Within VASP (PBEsol with hybrid band edges), a sample of GaAs grown at 875 °C (anion share 0.5) with 10^19 Be and 10^17.5 O dopant atoms per cubic centimeter (remark: an upper limit) is found to have a log₁₀ solid solubility (cm⁻³) of 10.00.
Within PBEsol, a wurtzite (2H) AlGaN2 layer 10 µm thick with a dopant density of 2 × 10^15 cm^-3 is found to have a formation energy with respect to the binary compounds of 7.9 meV atom⁻¹.
Within VASP (PBEsol with hybrid band edges), CdTe:As (20% CdSe, [As] = 10^17.3 cm⁻³, growth temperature 700 °C, anion share 0.1) (remark: in holes, at the solubility limit) is found to have a log10 of the doping limit per cubic centimeter of 15.67.
GaN: GaN with 3 N removed, in charge state +2, structure eaae89 was studied in r²SCAN, where its E_rel (start = 0) equals -0.26 eV.
Within HSE06+D3, FeOCl-type zirconium nitride bromide is found to have a computed minimum direct band gap of 2.91 eV, a volumetric mass density of 4.96 g/cm3 and an E_compound − E_competing phases of 64 meV atom⁻¹.
monoclinic zinc thioaluminate in P2_1 was studied in r²SCAN, where its V/N equals 21.1 A^3/atom. Experimentally, ZnAl2S4 (Fd-3m) has a volume of 17.88 Å³/atom (diffraction).
monoclinic Cs4GeO4 in C2/c was studied in B3LYP, where its E_form equals -1.66 eV per atom.
Within r²SCAN, tetragonal HfCuSi2 in P4/nmm is found to have a volumetric mass density of 8.22 g/cm3, an E_compound − E_competing phases of 8 meV atom⁻¹, a cohesive energy Ec of 5.37 eV per atom and an electronic density of states at the Fermi level N(EF) of 0.34 per eV per atom.
Within r²SCAN, PbFCl-type calcium hydride chloride is found to have a volumetric mass density of 2.54 g/cm3, an E_compound − E_competing phases of -31 meV atom⁻¹ and a cohesive energy Ec of 3.65 eV per atom. In the lab, it shows a density of 2.45 g/cm³ (PbClF type, 298 K).
hexagonal Y3Ni4I in P-6m2 was studied in r2SCAN+rVV10, where its volumetric mass density equals 6.33 g/cm3, its E_compound − E_competing phases equals 29 meV atom⁻¹, its cohesive energy Ec equals 4.83 eV per atom and its electronic density of states at the Fermi level N(EF) equals 0.79 per eV per atom.
Within HSE06, Cs2ZnS2 in Ibam is found to have a computed band-gap energy of 3.79 eV.
The (110) surface of monoclinic SrPdP in P2_1/c was studied in r²SCAN, where its vacuum work function equals 2.82 eV.
SnS, doped with 10^19.55 cm⁻³ Na, grown at 300 °C with anion share 1 was studied in VASP (PBEsol with hybrid band edges), where its decimal logarithm of the hole number density per cubic centimetre equals 19.55, its log₁₀ of the charge carried by compensating defects in e per cm³ equals 12.5 and its supersaturation Δμ equals -0.0415 eV.
Within PET-MAD, on a structure that it relaxed and DFT didn't, the (110) surface of L21 Rh2CuSn is found to have a C adsorption energy from a machine-learned potential (structure relaxed with the same potential) of 1.69 eV.
Within PBE, the Cl–Si–O–Si(NH)–F dimer structure under +2% strain is found to have a destabilization energy from strain and crowding of 0.54 eV per dimer and an ionisation energy I of 5.66 eV.
The (110) surface of orthorhombic NiPtSi in Pnma (spin-restricted) was studied in r²SCAN, where its vacuum work function equals 5.00 eV.
trigonal LiTiON in P-3m1 was studied in HSE06, where its computed minimum direct band gap equals 3.05 eV.
Within HSE06+D3, tetragonal lead dioxide in P4_2/nmc is found to have a computed band-gap energy of 0.57 eV. Experimentally, PbO2 (β, P42/mnm) has an optical gap of 1.7 eV.
Within r2SCAN+rVV10, monoclinic Sr2InN in Pm is found to have an E_form of -0.64 eV per atom.
Within VASP (PBEsol with hybrid band edges), GaAs:Be (50% InAs, [Be] = 10^20.7 cm⁻³, growth temperature 875 °C, anion share 1) is found to have a decimal logarithm of the hole number density per cubic centimetre of 20.11, a log₁₀ solid solubility (cm⁻³) of 19.55 and a supersaturation Δμ of 0.391 eV.
Within r²SCAN, rhombohedral NbAsSe2 in R-3m is found to have a volumetric mass density of 5.61 g/cm3, an E_compound − E_competing phases of -1 meV atom⁻¹, a cohesive energy Ec of 4.35 eV per atom and an electronic density of states at the Fermi level N(EF) of 0.35 per eV per atom.
Within VASP (r2SCAN), Si:Ga ([Ga] = 1.5×10¹³ cm⁻³, strain ε = +0.42%) is found to have a binding energy Eb of 41.7 meV and a carrier freezeout temperature (Tfo) of 50.5 K.
monoclinic Pb5Cr2V2O16 in C2 was studied in r2SCAN+rVV10, where its magnetization M equals 0.00 μB/atom.
hexagonal CaCu5 in P6/mmm was studied in r²SCAN, where its V/N equals 14.7 A^3/atom.
Within GW (G₀W₀@r2SCAN), rhombohedral lanthanum aluminate in R-3c is found to have a computed band-gap energy of 5.97 eV. Experiment gives it a band gap of 5.6 eV (single crystal, optical measurement).
Within HSE06, tetragonal lead chloride iodide in P4/nmm is found to have a computed band-gap energy of 3.48 eV.
Within r²SCAN, Ru: the Ru(0001) surface with 1 C, 2 N and 2 H added, structure 5b8991 is found to have an E_rel (start = 0) of -4.13 eV.
SiO2: α-quartz with 1 N and 2 H added, and 1 O removed, structure 9be606 was studied in our DFT code (PBEsol), where its E_rel (start = 0) equals 0.32 eV.
Within LDA, tetragonal OsIr2B2 in I4/mmm is found to have a computed band-gap energy of 0.00 eV.
Within r2SCAN+rVV10, tetragonal strontium disulfide in I4/mcm is found to have a V/N of 23.6 A^3/atom.
CuI grown at 200 °C (anion share 0.8) with S at a doping level of 10^15 cm⁻³ was studied in VASP (PBEsol with hybrid band edges), where its decimal logarithm of the hole number density per cubic centimetre equals 18.71, its log₁₀ of the charge carried by compensating defects in e per cm³ equals 16.37, its log₁₀ solid solubility (cm⁻³) equals 16.70 and its supersaturation Δμ equals -0.0800 eV.
Within our DFT code (PBEsol), Si: the Si(001) surface with 2 N, 1 O and 1 H added, and 1 Si removed, structure cac1d5 is found to have an E_rel (start = 0) of -1.07 eV.